Calculated properties

We ran rSCAN on Fe4CoNi (space group Pm) (+6.75% shear strain between [100] and [010]) and found that its average DOS within approximately ±0.2 eV of the Fermi level is 0.622 states/eV per atom, its spin polarisation near the Fermi level is -59.99 % and its largest single-site spin moment (m_max) is 2.782 μB. When cubic Ti2LiTe4 (space group Fd-3m) is calculated with GGA-PBEsol, the largest single-site spin moment (m_max) is 0.411 μB. We ran DFT-LDA on monoclinic Ta2InLuO8 (space group P2) (biaxially strained by +1.5% in the (001) plane) and found that its volume per atom is 12.1 Å^3/atom. We ran CHGNet 0.3.0 (machine-learned potential) on a 2D sheet of InBiSe3 (strained +0.8% along both in-plane axes) (remark: without LO-TO splitting) and found that its highest optical phonon frequency at Γ is 142 1/cm. We ran GGA-PBEsol on Hf4TaC5 (space group R-3m) (+1% biaxial strain in the (10-10) plane) and found that its average DOS within approximately ±0.2 eV of the Fermi level is 0.212 states/eV per atom, its E_strain is 4.381 meV/atom and its mean in-plane stress (negative in compression) is 5.869 GPa. When hexagonal Bi2ZnAlCu12 (space group P-6m2) (uniaxial strain ε = -1.6% along [11-20]) is calculated with BLYP, the average DOS within approximately ±0.4 eV of the Fermi level is 0.303 states/eV per atom. We ran GGA-PBE on KSrCO3F (space group P-6m2) (+1.5% uniaxial strain along [0001], other dimensions held) and found that its theoretical minimum direct energy gap is 4.131 eV. As measured, unstrained KSrCO3F (P-6m2) has an optical gap of 6.36 eV (single crystal, UV transmission cut-off wavelength). We ran vdW-DF-C09 on orthorhombic ordered Sn0.5Si0.5O2 (space group Pmn21) (biaxially strained by +1% in the (001) plane) and found that its harmonic mean of the directional hole effective masses is 2.142 m_0, its E_strain is 2.229 meV/atom and its mean in-plane stress (negative in compression) is 3.479 GPa. When orthorhombic PtMnTe2 (space group Pmma) (uniaxial strain ε = +2% along [100]) is calculated with GGA-PBE, the average DOS within approximately ±0.2 eV of the Fermi level is 0.672 states/eV per atom, the spin polarisation near the Fermi level is -17.60 % and the largest single-site spin moment (m_max) is 3.109 μB. We ran PBE+D3(BJ) on WMo3S8 (space group Imm2) (+2.4% biaxial strain in the (010) plane, other dimensions held) and found that its theoretical minimum direct energy gap is 1.213 eV. When orthorhombic TaPb2ScO6 (space group Pmm2) (Pmm2 ordering, 67% unlike pairs) is calculated with r2SCAN meta-GGA (remark: doubtful: it includes the strain energy of another functional's geometry), the energy relative to the Amm2 ordering is -0.203 meV/atom. We ran r2SCAN meta-GGA on orthorhombic Mn2Cu3AgF12 (space group Cmmm) and found that its magnetic moment per atom is 0.33 μB/atom. We ran GGA-PBE on Rb2NiTe2 (space group Immm) (-1% uniaxial strain along [010]) and found that its volume per atom is 34.7 Å^3/atom. When trigonal Ni2NBr (space group P3m1) is calculated with MS2 (remark: doubtful: it includes the strain energy of another functional's geometry), the formation energy is 0.43 eV per atom. We ran DFT-LDA on α-Ga2O3 (space group R-3c) and found that its harmonic mean of the directional hole effective masses is 1.354 m_0. We ran GGA-PBEsol on rhombohedral NiCo2Ru2 (space group R3m) and found that its formation energy is 0.16 eV per atom.